Calculated properties

B1 HfN
functional: GGA-PBE
volume: 11.7 Å³/atom
measured: volume = 11.53 Å³/atom (diffraction)

dhcp Al [P63/mmc]
functional: r2SCAN+rVV10
volume: 15.8 Å³/atom
measured: Al (Fm-3m): volume = 16.60 Å³/atom (diffraction)

tantalum nitride (TaN) [P6$_{3}$/mmc]
functional: GGA-PBEsol
volume: 10.6 Å³/atom
measured: volume = 9.89 Å³/atom (diffraction)

InGa2N3 [P3m1]
functional: r²SCAN
volume: 12.7 Å³/atom

zirconium sulfide (ZrS$_{2}$) [P2$_{1}$/c], biaxial ε$_{∥}$ = -1.2%, (001) plane
functional: GFN1-xTB (tight binding)
volume: 20.9 Å³/atom

zirconium tungsten silicide (ZrWSi$_{2}$) [Pmmm], under 6 GPa pressure
functional: GGA-PBEsol
volume: 15.3 Å³/atom

tantalum molybdenum oxide (TaMoO$_{4}$) [P2$_{1}$/c]
functional: GGA-PBE
volume: 11.0 Å³/atom

PdPtCo2O4 [P2/m], +0.75% biaxial strain in the (010) plane
functional: GGA-PBE
volume: 10.6 Å³/atom

Pb$_{4}$C$_{3}$Ge [P$\bar{4}$m2], under 4 GPa pressure
functional: r²SCAN
volume: 20.7 Å³/atom

B$_{3}$As$_{2}$Sb [P3m1], -1.6% [0001] uniaxial strain
functional: GGA-PBE
volume: 15.2 Å³/atom

Li$_{2}$Cd$_{2}$NP [R3m]
functional: GGA-PBEsol
volume: 15.4 Å³/atom

L12 Fe$_{3}$Ge
functional: PET-OMat-S (machine-learned potential)
volume: 12.0 Å³/atom
measured: Fe3Ge (P63/mmc): volume = 12.21 Å³/atom (diffraction)

CuPt-ordered InGaSb2 [R3m], -2.4% biaxial strain in the (0001) plane
functional: PBE+D3(BJ)
volume: 31.3 Å³/atom

rubidium silver gold sulfide (RbAgAu$_{6}$S$_{4}$) [Cm], +2% [010] uniaxial strain
functional: GGA-PBE
volume: 28.2 Å³/atom

HfZr$_{2}$GeO$_{8}$ [Amm2]
functional: GGA-PBEsol
volume: 10.8 Å³/atom

MgZnSn2O6 [R3], -2.4% biaxial strain in the (0001) plane
functional: GGA-PBEsol
volume: 11.1 Å³/atom